Sr2SbSnAs in P21/m
functional: r2SCAN meta-GGA
remark: without LO-TO splitting
ω_max(Γ): 194 1/cm

AgCuSe4SiZn in I-4, -0.5% (100) biaxial strain
functional: r2SCAN meta-GGA
remark: without LO-TO splitting
ω_max(Γ): 400 1/cm

zinc-blende gallium antimonide, +2.4% (111) biaxial strain
functional: DFT (PBEsol)
remark: without LO-TO splitting
ω_max(Γ): 212 1/cm
observed: GaSb (F-43m): highest zone-centre phonon 226 cm⁻¹ (by Raman scattering, on a bulk sample)

In5PAs3Sb in Imm2
functional: PET-MAD-S 1.6+D3(BJ) (machine-learned potential)
remark: without LO-TO splitting
ω_max(Γ): 302 1/cm

WSnS4 in P-6m2
functional: HSE06+D3(BJ)
remark: without LO-TO splitting
ω_max(Γ): 430 1/cm

BrClNb in P3m1, at the lattice parameters of VBrCl
functional: DFT-LDA
remark: doubtful: a missing or small moment may come from starting with too little spin, or none; without LO-TO splitting
ω_max(Γ): 270 1/cm

Cd2Mg2S3Se in Pmm2
functional: PET-OMat-S (machine-learned potential)
remark: without LO-TO splitting
ω_max(Γ): 357 1/cm

GaNa3O8P2 in C2/m
functional: SevenNet-0+D3(BJ) (machine-learned potential)
remark: without LO-TO splitting
ω_max(Γ): 1140 1/cm

CoPt7 in Fm-3m
functional: SOGGA
remark: without LO-TO splitting
ω_max(Γ): 216 1/cm

h-boron nitride in P63/mmc, [1-100] axis strained uniaxially by -0.75%
functional: DFT-LDA
remark: without LO-TO splitting
ω_max(Γ): 1413 1/cm
observed: unstrained BN (hexagonal, AA' stacking, P63/mmc): highest zone-centre phonon 1366 cm⁻¹ (Raman spectroscopy)

Al2MoPt in P4/mmm, -1% (001) biaxial strain
functional: DFT (PBEsol)
remark: without LO-TO splitting
ω_max(Γ): 363 1/cm

Cs3O2S2Ta in Imm2, at the lattice parameters of Cs3VO2S2
functional: DFT (PBEsol)
remark: without LO-TO splitting
ω_max(Γ): 836 1/cm